{"compound": "GaAlAsSb", "space_group": "R3m", "method": "LDA", "formation energy per atom [eV atom⁻¹]": -0.24}
{"compound": "mercury(II) sulfide", "space_group": "P3₁21", "system": "external pressure of 4 GPa", "method": "SevenNet-0 (machine-learned potential)", "atomic volume [Å^3/atom]": 21.1, "observed": "HgS (P3221) at ambient pressure: volume 23.55 Å³/atom (diffraction)"}
{"compound": "W₂Mo₂Se₃STe₄", "system": "isolated sheet, +0.5% in-plane biaxial strain", "method": "r²SCAN", "mean distance to the closest neighbouring atom [Å]": 2.560, "separation of the outermost nuclei along the surface normal [Å]": 3.504, "shortest Te–X distance (X in the first shell) [Å]": 2.710, "distance from tellurium to the furthest atom in its first coordination sphere [Å]": 2.724}
{"compound": "BiSbSe₃", "system": "isolated sheet, +4% in-plane biaxial strain", "method": "rev-vdW-DF2", "remark": "without LO-TO splitting", "highest optical phonon frequency at Γ [1/cm]": 174}
{"compound": "PtPd₃Ge₄", "space_group": "Pm", "method": "PBE", "DOS within ~0.2 eV of E_F [states/eV per atom]": 0.290}
{"compound": "Bi3SbTe6", "system": "sheet", "method": "PBEsol", "ionization potential (IP) [eV]": 5.26}
{"compound": "CdMnTe₂", "space_group": "Cmmm", "system": "biaxial ε_∥ = -1%, (100) plane", "method": "PBE", "atomic volume [Å^3/atom]": 26.1}
{"compound": "In₂Ga", "space_group": "P6̄2m", "method": "r²SCAN", "formation energy per atom [eV atom⁻¹]": 0.08}
{"compound": "Al2AsSb", "space_group": "P-4m2", "method": "HSE06", "computed lowest direct bandgap [eV]": 1.389}
{"compound": "VW₂MoS₈", "space_group": "P3m1", "system": "external pressure of 2 GPa", "method": "PBE", "DOS within ~0.4 eV of E_F [states/eV per atom]": 0.159, "spin polarisation in the vicinity of the Fermi level [%]": -20.64, "largest on-site spin moment [μ_B]": 0.776}
{"compound": "AgIn₂Bi₂", "space_group": "I4mm", "system": "in the CuIn₂Bi₂ lattice", "method": "LDA", "DOS within ~0.2 eV of E_F [states/eV per atom]": 0.491}
{"compound": "BaSrCrO₄", "space_group": "Pna2₁", "method": "PBE+U", "formation energy per atom [eV atom⁻¹]": -2.75}
{"compound": "defect chalcopyrite cadmium gallium telluride", "method": "PBEsol", "arithmetic mean of the Voigt and Reuss shear moduli [GPa]": 17.42, "Hill-averaged Young's modulus [GPa]": 43.88, "elastic modulus C11 [GPa]": 44.39, "elastic modulus C12 [GPa]": 18.83, "elastic modulus C13 [GPa]": 25.32}
{"compound": "In3NAs2", "space_group": "I-4m2", "method": "r²SCAN", "remark": "without LO-TO splitting", "highest optical phonon frequency at Γ [1/cm]": 391}
{"compound": "hcp Zn", "space_group": "P63/mmc", "system": "at 6 GPa", "method": "PBEsol", "volume change [%]": -5.613}
{"compound": "In₄Se₃S", "space_group": "P3m1", "system": "biaxial ε_∥ = +1%, (0001) plane", "method": "PBE+D3(BJ)", "computed lowest direct bandgap [eV]": 0.229}
{"compound": "NiSi", "space_group": "F-43m", "system": "at 12 GPa", "method": "WC", "DOS within ~0.2 eV of E_F [states/eV per atom]": 0.437, "⟨v_F⟩ [10⁵ m/s]": 9.041}
{"compound": "carborundum", "space_group": "Pmm2", "system": "biaxial ε_∥ = +3%, (100) plane", "method": "PBEsol", "atomic volume [Å^3/atom]": 11.0, "observed": "unstrained SiC (R3m): volume 10.35 Å³/atom (diffraction)"}
{"compound": "MoVS4", "space_group": "P-6m2", "system": "+1.5% biaxial strain in the (0001) plane, other dimensions held", "method": "rev-vdW-DF2", "net magnetic moment μ [Bohr magnetons per atom]": 0.13}
{"compound": "WMnZnAl₉", "space_group": "P6̄m2", "method": "revPBE", "net magnetic moment μ [Bohr magnetons per atom]": 0.11}
{"compound": "Fe3Co2Ni", "space_group": "P2/m", "system": "+1% biaxial strain in the (100) plane", "method": "MACE-MPA-0 (machine-learned potential)", "strain energy E_s [meV atom⁻¹]": 2.637, "mean in-plane stress σ_∥ (positive = tensile) [GPa]": 3.539}
{"compound": "wurtzite InP", "space_group": "P63mc", "method": "PBE", "elastic modulus C33 [GPa]": 120.2, "elastic modulus C44 [GPa]": 25.93, "Poisson's ratio ν_H in the Hill approximation": 0.278, "Vickers hardness (empirical model) [GPa]": 4.692, "speed of sound (longitudinal, polycrystalline) [km/s]": 4.697, "S-wave velocity of the polycrystalline material [km/s]": 2.605, "observed": "InP (F-43m): Poisson's ratio 0.36, microindentation hardness 4.3 GPa (300 K), longitudinal speed of sound 5.13 km/s, transverse speed of sound 3.08 km/s"}
{"compound": "L12 Pt₃Fe", "method": "PBE", "DOS within ~0.2 eV of E_F [states/eV per atom]": 1.030, "⟨v_F⟩ [10⁵ m/s]": 3.342, "spin polarisation in the vicinity of the Fermi level [%]": -35.42, "largest on-site spin moment [μ_B]": 3.244, "observed": "ordered moment 3.3 μB (for Fe, in the phase with alternating ferromagnetic (110) sheets, on a bulk sample)"}
{"compound": "L12 HfIr₃", "method": "r2SCAN+rVV10", "atomic volume [Å^3/atom]": 15.2, "observed": "volume 15.13 Å³/atom (diffraction)"}